Simulation summary

Within DFT-PBEsol, Mn2WCo3Pt3Ni3 [P-1, no. 2] is found to have a net magnetization of 0.88 Bohr magnetons per atom.
Zr4S7Te [R3m, no. 160] (in the unit cell of Sn4S7Te) was studied in DFT (r2SCAN), where its lowest optical phonon frequency at Γ (imaginary shown as negative) equals 57.17 cm^-1.
HfO2 [C2/m] was studied in DFT-PBEsol, where its formation energy from the elements equals -3.48 eV/atom. Experimentally, HfO2 (phase not stated) has a formation enthalpy of -1113.7 kJ/mol.
Within hybrid DFT (HSE06), NbCoP [P-62m] (remark: doubtful: it includes the strain energy of another functional's geometry) is found to have a formation energy from the elements of -0.73 eV/atom.
Within r2SCAN+D3(BJ), Hf2Zr2SeS4Te3 [Pm, no. 6] (remark: doubtful: the cell and its end members may not have kept one structure) is found to have an excess enthalpy over a mechanical mixture of Pm Hf2Zr2S5Te3 and Pm Hf2Zr2Se5Te3 of 0.345 meV atom⁻¹.
Within MACE-MPA-0+D3(BJ) (machine-learned potential), NiAs-type MgSe [P6_3/mmc, no. 194] is found to have a ΔE relative to the ZB phase of -62.98 meV atom⁻¹.
ScPtSn [P63mc] was studied in LAK (remark: doubtful: it includes the strain energy of another functional's geometry), where its formation energy from the elements equals -0.95 eV/atom.
La2PSe [P4/mmm] (on the lattice of La2AsSe) was studied in DFT-PBEsol, where its electron-phonon resistivity at 300 K equals 19.8 μΩ·cm.
monoclinic AgCNS (P = 16 GPa) was studied in hybrid DFT (HSE06), where its calculated VBM–CBM gap equals 2.39 eV. Experiment gives AgCNS (C2/c) a band gap of 3.4 eV (powder, nanostructure, diffuse reflectance).
CsAlS2 [C2/c] was studied in HSE06+BSE, where its refractive index n at 589 nm with electron-hole interaction equals 2.056.
InGaSe2 [R3m, no. 160] was studied in DFT (r2SCAN), where its C33 equals 22.95 GPa, its C44 equals 18.04 GPa, its Hill-averaged Poisson ratio equals 0.271, its isotropic aggregate VP equals 2.871 km/s, its isotropic aggregate VS equals 1.610 km/s and its elastic Debye temperature θD equals 185.9 K.
Within DFT (LDA), Zn3PtSn8 [Pm-3m] (remark: doubtful) is found to have a mean density of states in a window of roughly ±0.4 eV centred on EF of 0.482 states/eV per atom.